Simulation summary

Q: What does r²SCAN give for Bi1 O8 Sc2 Ta1 (space group Cmmm)?
A: The bulk modulus is 186 GPa.

Q: What does r²SCAN give for Al1 Ge3 Ni4 (space group Cm)?
A: The electrons per atom (filled shells, Ge 4p) is 2.9 and the band centre from the Fermi level (filled shells, Ge 4p) is -4.25 eV.

Task: estimate the r²SCAN result for rhodium (Rh) (space group Cmcm).
Answer: volume 13.9 Å³ per atom
Experiment gives Rh (Fm-3m) a volume of 13.75 Å³/atom (diffraction).

Task: estimate the r2SCAN+rVV10 result for Ba4 Bi1 I5 (space group Immm).
Answer: calculated least direct gap with spin-orbit coupling 1.04 eV